CoCu2 [Fm-3m] | RPBE | enthalpy of formation: 0.76 eV/atom
GeSi2N4 [Pm] | DFT (PBE) (remark: doubtful: it includes the strain energy of another functional's geometry) | enthalpy of formation: -0.76 eV/atom
Ce2S2Te [P-3m1] | DFT (PBE) | lowest optical phonon frequency at Γ (imaginary shown as negative): 71.68 cm⁻¹
wurtzite GaSb [P63mc], at 4 GPa | DFT (PBEsol) | volume: 26.7 Å³ per atom
silicon carbide [P-6m2] | DFT-LDA | volume: 10.6 Å³ per atom; vs experiment: SiC (R3m): volume = 10.35 Å³/atom (diffraction)
Ta2NbC3 [P-6] | PET-OMat-S (machine-learned potential) | Hill-averaged shear modulus GH: 120.4 GPa | VRH-averaged elastic modulus E: 311.5 GPa | elastic tensor component C11: 377.6 GPa | elastic tensor component C12: 194.5 GPa | elastic tensor component C13: 137.1 GPa | elastic tensor component C33: 585.0 GPa
Ag3CuI4 [P-43m], +2.4% biaxial strain in the (110) plane, other dimensions held | DFT (PBE) | reciprocal of the direction-averaged inverse hole effective mass: 0.520 mₑ | elastic strain energy: 7.261 meV atom⁻¹ | half-trace of the in-plane stress tensor (compression negative): 1.376 GPa
MoSeTe [Pm] | DFT (r2SCAN) | theoretical band gap: 0.76 eV
SnSiO4 [Cmmm], -2% biaxial strain in the (001) plane | PBEsol+D3(BJ) | reciprocal of the direction-averaged inverse hole effective mass: 1.313 mₑ
delta′-dititanium nitride, +1.5% biaxial strain in the (001) plane | DFT (PBEsol) | perpendicular strain ε⊥ along the (001) normal: -0.879 %
InAlS3 [P63/mmc] | PBE+D3(BJ) | elastic tensor component C13: 47.34 GPa | elastic tensor component C33: 163.9 GPa | elastic tensor component C44: 44.60 GPa | Hill-averaged Poisson ratio: 0.328 | longitudinal sound speed in the polycrystalline material: 5.752 km s⁻¹ | transverse elastic wave velocity in the polycrystal: 2.912 km s⁻¹
Nb3VO8 [Cmmm], -3% uniaxial strain along [010], other dimensions held | DFT (PBEsol) (remark: not the ground state) | magnetic moment per atom: 0.25 Bohr magnetons per atom
SnCSi2O8 [Imm2] | MACE-MPA-0+D3(BJ) (machine-learned potential) (remark: without LO-TO splitting) | ω_max(Γ): 2388 cm⁻¹
PdZnPb2O6 [R3] | DFT (PBEsol) (remark: without LO-TO splitting) | ω_max(Γ): 557 cm⁻¹
CaCdHg6S8 [P-42m], at 8 GPa | DFT (PBE) | electron effective mass: 0.07 mₑ
Cu5Co3 [P-6m2], at 12 GPa | DFT (PBEsol) | theoretical band gap: 0.00 eV